Calculated properties

compound; symmetry; experimental value; functional; remark; ω_max(Γ) [1/cm]
neodymium gallium oxide (NdGaO3); Pnma, no. 62; -; BLYP; without LO-TO splitting; 595
alpha-caesium chloride; -; CsCl (Pm-3m): highest zone-centre phonon 101 cm⁻¹ (film, far-infrared transmission); MS2; without LO-TO splitting; 89
Ti2AlC MAX phase; -; -; r2SCAN, harmonic; without LO-TO splitting; 650
CsCl-type caesium bromide; -; highest zone-centre phonon 76.39 cm⁻¹ (measured phonon dispersion); HSE06+D3; without LO-TO splitting; 77
monoclinic gallium monotelluride; -; highest zone-centre phonon 284 cm⁻¹ (Raman scattering); PET-MAD, harmonic, on a structure that the potential relaxed and DFT didn't; without LO-TO splitting; 290
Li3NiCoMnO6; C2, no. 5; -; revPBE; without LO-TO splitting; 554
chalcopyrite AgGaS2; I-42d; highest zone-centre phonon 368.3 cm⁻¹ (E(TO) mode); LAK; without LO-TO splitting; 356
spinel mercury thiochromite; -; -; SCAN; without LO-TO splitting; 385
chalcopyrite copper iron disulfide; -; -; HSE06+D3; "D3 may have made this false; without LO-TO splitting"; 380
scheelite-type strontium molybdate(VI); I41/a, no. 88; highest zone-centre phonon 887 cm⁻¹ (powder, Raman); vdW-DF2; without LO-TO splitting; 835
TiS3; P21/m; highest zone-centre phonon 562 cm⁻¹ (298 K, Ag mode, Raman); AM05; "it relaxed far from the starting structure; without LO-TO splitting"; 551
EuPd2Si2; I4/mmm, no. 139; highest zone-centre phonon 339 cm⁻¹ (tetragonal ThCr2Si2-type, single crystal, 300 K, Raman scattering); revPBE; without LO-TO splitting; 341
gamma-CuBr; F-43m; highest zone-centre phonon 135 cm⁻¹ (77 K, inelastic neutron scattering); PET-OMat, harmonic, on a structure that the potential relaxed and DFT didn't; without LO-TO splitting; 124
spinel silver orthomolybdate; -; highest zone-centre phonon 872 cm⁻¹ (powder, 295 K, micro-Raman); revTPSS; without LO-TO splitting; 834
xenotime terbium(III) phosphate; -; "highest zone-centre phonon 1049 cm⁻¹ (zircon, single crystal, 298 K, highest Raman-active mode, B1g internal; 11 of 12 expected Raman modes observed, polarized Raman)"; revPBE; without LO-TO splitting; 993
rocksalt cadmium monoxide; -; highest zone-centre phonon 262 cm⁻¹ (rocksalt, infrared measurements); HSE; without LO-TO splitting; 249
calcite-type FeBO3; R-3c; -; r2SCAN0; without LO-TO splitting; 1271
delafossite copper(I) ferrite; -; highest zone-centre phonon 692.3 cm⁻¹ (rhombohedral delafossite, single crystal, Raman spectroscopy); BEEF-vdW; without LO-TO splitting; 614
orthorhombic molybdic anhydride; -; highest zone-centre phonon 996 cm⁻¹ (298 K, b_u Mo-O1 stretch, infrared spectroscopy); PET-MAD, harmonic, on a structure that the potential relaxed and DFT didn't; without LO-TO splitting; 1016
monoclinic copper monoxide; -; highest zone-centre phonon 633.5 cm⁻¹ (monoclinic tenorite, powder, in situ Raman); r2SCAN+D4; without LO-TO splitting; 621
NaNO2; Imm2; highest zone-centre phonon 1327 cm⁻¹ (powder, Raman); LDA; without LO-TO splitting; 1368
lanthanum orthovanadate (LaVO4); P21/c, no. 14; highest zone-centre phonon 881 cm⁻¹ (monazite, infrared); HSE06+D3; without LO-TO splitting; 933
nickelous oxide (NiO); Fm-3m, no. 225; highest zone-centre phonon 399 cm⁻¹ (at room temperature, by infrared reflectivity, on a single crystal); GGA-PBE; without LO-TO splitting; 330
α-diantimony tritelluride; -; highest zone-centre phonon 165 cm⁻¹ (rhombohedral, Raman spectroscopy); optB88-vdW; without LO-TO splitting; 161